V2PdSi2 (space group #71) by DFT-r2SCAN -> formation energy -0.43 eV/atom
antifluorite Mg2Ge (space group Fm-3m) by DFT-r2SCAN -> formation energy -0.35 eV/atom [experiment: formation enthalpy -0.355 eV/atom (least negative of the published measurements)]
TiZrSnC (space group #186) by MACE-MPA-0 (machine-learned potential) -> formation energy -0.76 eV/atom
Cs2Al2N2S (space group C2/m) by PET-OMAD-S (machine-learned potential) -> formation energy -0.86 eV/atom